First-principles data

compound, space group, system, theory, average volume per atom [Å3/atom], measured
zinc-blende silicon carbide, -, under uniaxial strain of +1.5% in the [111] direction, vdW-DF-cx, 10.7, unstrained SiC (F-43m): volume 10.35 Å³/atom (diffraction)
tetragonal BaO2, I4/mmm, -, SevenNet-0 (machine-learned potential), 17.4, volume 16.52 Å³/atom (diffraction)
In3Lu, No. 221, -, LDA, 22.1, volume 23.59 Å³/atom (diffraction)
α-gallium, -, under uniaxial strain of -1% in the [100] direction, r²SCAN, 19.1, unstrained Ga (Cmce): volume 19.59 Å³/atom (diffraction)
EuGe2-type strontium digermanide, -, -, r²SCAN+D3(BJ), 25.0, volume 25.11 Å³/atom (diffraction)
NaCl-type barium telluride, -, under uniaxial strain of +1.5% in the [110] direction, PBE+D3(BJ), 42.5, unstrained BaTe (Fm-3m): volume 42.62 Å³/atom (diffraction)
wurtzite zinc sulphide, No. 186, -, PBEsol, 19.2, volume 19.81 Å³/atom (diffraction)
Cu2GeMg, No. 225, -, PET-OMat-S (machine-learned potential), 14.5, -
CsCl-type HfOs, -, -, PET-MAD-S 1.6 (machine-learned potential), 17.1, volume 16.99 Å³/atom (diffraction)
C14 Mg2Sr, -, -, LDA, 29.1, volume 31.40 Å³/atom (diffraction)
half-Heusler AlLiSi, -, at 10 GPa, SevenNet-l3i5 (machine-learned potential), 15.3, AlLiSi (F-43m) at ambient pressure: volume 17.38 Å³/atom (diffraction)
hcp lutetium, -, -, r²SCAN, 29.0, volume 29.69 Å³/atom (diffraction)
rock-salt hafnium carbide, No. 225, -, r²SCAN, 12.5, -
LiO2Rh, No. 166, -, PBEsol, 11.6, -
cubic perovskite rubidium magnesium fluoride, No. 221, -, WC, 13.5, -
CNb2Zr, No. 194, -, r²SCAN, 16.4, -
rock-salt NbC, Fm-3m, at 3 GPa, PBEsol, 10.9, NbC (Fm-3m) at ambient pressure: volume 11.16 Å³/atom (diffraction)
alpha-tantalum, -, (001) plane strained biaxially by +1%, CHGNet 0.3.0 (machine-learned potential), 18.4, unstrained Ta (Im-3m): volume 18.01 Å³/atom (diffraction)
L12 scandium trialuminide, -, -, PW91, 17.3, -
fcc copper, -, at 4.5 GPa, PET-OMat-S (machine-learned potential), 11.4, Cu (Fm-3m) at ambient pressure: volume 11.81 Å³/atom (diffraction)
Al2Ti, No. 139, -, EAM (force field), 17.2, Al2Ti (Cmmm): volume 16.09 Å³/atom (diffraction)
AlSc2, No. 194, -, PBEsol, 20.7, -
geversite (platinum diantimonide), -, -, r²SCAN, 22.9, volume 22.28 Å³/atom (diffraction)
HgMgS2, No. 115, under uniaxial strain of -1% in the [001] direction, PBE+D3(BJ), 24.3, -